Calculated properties

With GGA-PBEsol, we obtain for Hf3Pt2NiSi3 (space group Imm2) a theoretical direct band gap of 0.923 eV.
Calculations on ScNbO4 (space group Cmmm) ([100] axis strained by +1.6%, remaining dimensions unchanged) with evGW0@r2SCAN yield a theoretical direct band gap of 3.874 eV. Measurements on ScNbO4 (P2/c) find an optical gap of 4.8 eV (from a fit with excitons, not a Tauc plot, at room temperature, by diffuse reflectance, on a powder).
Calculations on SbO2IF8 (space group P2_1/c) (external pressure of 2 GPa) with HSE06+D3(BJ) yield a theoretical direct band gap of 4.972 eV.
Calculations on KLiCrO4 (space group I-4) (+2% equibiaxial strain in (001)) with HSE03 yield a theoretical direct band gap of 4.395 eV.
With r2SCANh, we obtain for YHBrI (space group P-3m1) a theoretical direct band gap of 4.325 eV.
Calculations on RbKSe5 (space group Cm) with GGA-PBEsol yield a theoretical direct band gap of 0.841 eV.
Calculations on Cs2BaZn2S4 (space group C2/m) (constrained to the Cs2BaZn2Se4 lattice) with DD-RSH-CAM yield a theoretical direct band gap of 4.015 eV.
With PBE0, we obtain for Sn3SiS4Se4 (space group P2/m) (-0.75% equibiaxial strain in (100)) a theoretical direct band gap of 2.452 eV.
Calculations on C6H12S2 (space group P-1) with HSE06+D3 yield a theoretical direct band gap of 3.441 eV.
With HSE, we obtain for Hf3Si3N8 (space group C2) a theoretical direct band gap of 2.964 eV.
With r2SCANh, we obtain for CdHgZn2Te4 (space group Pm) (+1.2% equibiaxial strain in (001)) a theoretical direct band gap of 1.198 eV.
Calculations on KCuBi2O2Se2 (space group P-4m2) with LAK yield a theoretical direct band gap of 1.019 eV.
Calculations on CuAu-ordered CuInS2 (space group P-4m2) (+1.6% biaxial strain in the (001) plane) with rMS-RPBEl (remark: doubtful: the gap is so narrow that the bands may be crossed or inverted) yield a theoretical direct band gap of 0.076 eV. In experiments on unstrained CuInS2 (chalcopyrite, I-42d), the band gap is 1.5 eV.
Calculations on Ruddlesden-Popper Ba2SnO4 (space group I4/mmm) with DSH yield a theoretical direct band gap of 5.977 eV.
Calculations on argyrodite Li6PO5Cl with GGA-PBEsol yield a theoretical direct band gap of 5.450 eV.
Calculations on C2H3As (space group Cmc2_1) with MS2 yield a theoretical direct band gap of 3.326 eV.
Calculations on Rb2Cu2STe (space group Amm2) with LDA yield a theoretical direct band gap of 1.311 eV.
Calculations on Ta3NbSn2Se12 (space group P1) with HSE yield a theoretical direct band gap of 1.214 eV.
With GW (G0W0@PBEsol), we obtain for alpha-SnSe (space group Pnma) a theoretical direct band gap of 0.929 eV. In experiments on it, the smallest direct gap is 1.3 eV (bulk).
With HSE, we obtain for Tl2TaSBr5 (space group I4mm) a theoretical direct band gap of 2.722 eV.
Calculations on C4H9NO2Se (space group P-1) with HSE06+D3 yield a theoretical direct band gap of 5.287 eV.
Calculations on PS2 (space group C2) (on the lattice of AsS2) with HSE06+D3 yield a theoretical direct band gap of 3.059 eV.
With HSE03, we obtain for S (space group P2_1/c) (-1.2% equibiaxial strain in (100)) a theoretical direct band gap of 3.118 eV.
Calculations on BaAg2GeS3Se (space group P2_1) with HSE12 yield a theoretical direct band gap of 1.912 eV.
With WC, we obtain for Mg3Cd2Zn3O8 (space group Cm) a theoretical direct band gap of 0.625 eV.
Calculations on Mn2HfTeO8 (space group Cmmm) (AFM, alternating (001) planes) with HSE yield a theoretical direct band gap of 2.864 eV and a maximum atom-resolved spin moment of 3.768 Bohr magnetons.
With LDA, we obtain for Rb2Al2BiAsH2 (space group Pm) (uniaxial [010] strain of -2.4%) a theoretical direct band gap of 1.072 eV.
Calculations on C10H34N4Li2O22P4 (space group P-1) with HSE06+D3 yield a theoretical direct band gap of 5.715 eV and a directionally averaged hole effective mass (harmonic mean) of 5.292 m_0.
With HSE06+D3, we obtain for SrAu2F12 (space group P-4m2) a theoretical direct band gap of 4.005 eV.
Calculations on Hg2Cd3S4Se (space group I-4m2) with HSE yield a theoretical direct band gap of 1.255 eV.
With HSE, we obtain for K2CaCd2Te4 (space group C2/m) (constrained to the K2SrCd2Te4 lattice) a theoretical direct band gap of 2.095 eV.
With HSE, we obtain for SrScAgSSe2 (space group Cmcm) a theoretical direct band gap of 2.269 eV.